## Y2AuPd3 in P4mm
SevenNet-0 (machine-learned potential) results
remark: without LO-TO splitting
highest zone-center phonon frequency: 160 cm-1

## GaAlPSb in P2/m
PET-OMAD-S (machine-learned potential) results
remark: without LO-TO splitting
highest zone-center phonon frequency: 406 cm-1

## C10H10Cl2CdN6O2 in P-1, at a pressure of 3 GPa
PET-OMat-S+D3(BJ) (machine-learned potential) results
remark: without LO-TO splitting
highest zone-center phonon frequency: 3377 cm-1

## Mg4CuS5 in Immm
MACE-MPA-0 (machine-learned potential) results
remark: without LO-TO splitting
highest zone-center phonon frequency: 318 cm-1

## Rb2CdPbTe4 in I-42m
PET-OMAD-S (machine-learned potential) results
remark: without LO-TO splitting
highest zone-center phonon frequency: 156 cm-1

## MnPtPd2 in P4/mmm
LDA results
remark: without LO-TO splitting
highest zone-center phonon frequency: 237 cm-1

## Zr5IrIn4 in P4/mmm
PET-OMat-S (machine-learned potential) results
remark: without LO-TO splitting
highest zone-center phonon frequency: 198 cm-1

## Cu2RhBr6 in R-3
r2SCAN+D3(BJ) results
remark: without LO-TO splitting
highest zone-center phonon frequency: 254 cm-1

## LuZn2SbO6 in R3
PBEsol results
remark: without LO-TO splitting
highest zone-center phonon frequency: 691 cm-1

## Ir5Pt in P4/mmm
MACE-MPA-0 (machine-learned potential) results
remark: without LO-TO splitting
highest zone-center phonon frequency: 173 cm-1

## Cd3HgSSe3 in P3m1
PET-MAD-S 1.6 (machine-learned potential) results
remark: without LO-TO splitting
highest zone-center phonon frequency: 260 cm-1

## C28H10F8Te4 in P21/c
rVV10 results
remark: without LO-TO splitting
highest zone-center phonon frequency: 3173 cm-1

## beta-trisilicon tetranitride, -0.8% [0001] uniaxial strain
PBEsol results
remark: without LO-TO splitting
highest zone-center phonon frequency: 1048 cm-1
experimental value: unstrained Si3N4 (P63/m): highest zone-centre phonon 1047 cm⁻¹ (Raman)

## Ni4Pt3 in Imm2
PET-OMat-S (machine-learned potential) results
remark: without LO-TO splitting
highest zone-center phonon frequency: 244 cm-1

## BaYMn4P4 in P4/mmm
HSE06 results
remark: doubtful; without LO-TO splitting
highest zone-center phonon frequency: 310 cm-1

## AgVF6 in R-3
PET-MAD-S 1.6+D3(BJ) (machine-learned potential) results
remark: without LO-TO splitting
highest zone-center phonon frequency: 638 cm-1